Calculations on ordered Si0.5Ge0.25Sn0.25 [Fmm2, no. 42] (+1% uniaxial strain along [001]) with GGA-PBEsol yield a volume per atom of 25.3 Å^3/atom.
Calculations on Pt3Cu2Ga [P2/m, no. 10] with MACE-MPA-0 (machine-learned potential) yield a volume per atom of 14.1 Å^3/atom.
With HSE, we obtain for CaGeF6 [R-3, no. 148] a volume per atom of 16.2 Å^3/atom.
Calculations on CsZnSb [R3m, no. 160] with LDA yield a volume per atom of 35.4 Å^3/atom.
With HSE, we obtain for Hf2ZrMoSi2 [Fmm2, no. 42] a volume per atom of 17.5 Å^3/atom.
Calculations on W3Cu [Pm-3n, no. 223] with r²SCAN yield a volume per atom of 14.9 Å^3/atom.
With r2SCAN+rVV10, we obtain for hexagonal VSi2 a volume per atom of 12.4 Å^3/atom. As measured, VSi2 (P6222) has a volume of 12.82 Å³/atom (diffraction).
Calculations on CaCoOS [Cmc2_1, no. 36] with r2SCAN+rVV10 yield a volume per atom of 16.4 Å^3/atom.
Calculations on NaZnTeH [R-3m, no. 166] with optB86b-vdW yield a volume per atom of 21.5 Å^3/atom.
With optPBE-vdW, we obtain for C2HgN2 [I-42d, no. 122] (at 1.5 GPa) a volume per atom of 19.2 Å^3/atom. Experiment gives C2HgN2 (I-42d) at ambient pressure a volume of 20.90 Å³/atom (diffraction).
Calculations on W2GaC [P6_3/mmc, no. 194] (at 1.5 GPa) with MACE-MPA-0 (machine-learned potential) yield a volume per atom of 13.0 Å^3/atom.
With r²SCAN, we obtain for CaGe4O9 [C2, no. 5] (-0.5% biaxial strain in the (010) plane) a volume per atom of 12.1 Å^3/atom.
With GGA-PBEsol, we obtain for HfTiPd2W2 [Imm2] a volume per atom of 16.7 Å^3/atom.
With WC, we obtain for K2LiAs [R3m, no. 160] a volume per atom of 31.0 Å^3/atom.
With rSCAN, we obtain for Ta2WMo [Fm-3m] a volume per atom of 16.7 Å^3/atom.
With r2SCAN+SOC, we obtain for Ta3C2 [R-3c, no. 167] a volume per atom of 12.8 Å^3/atom.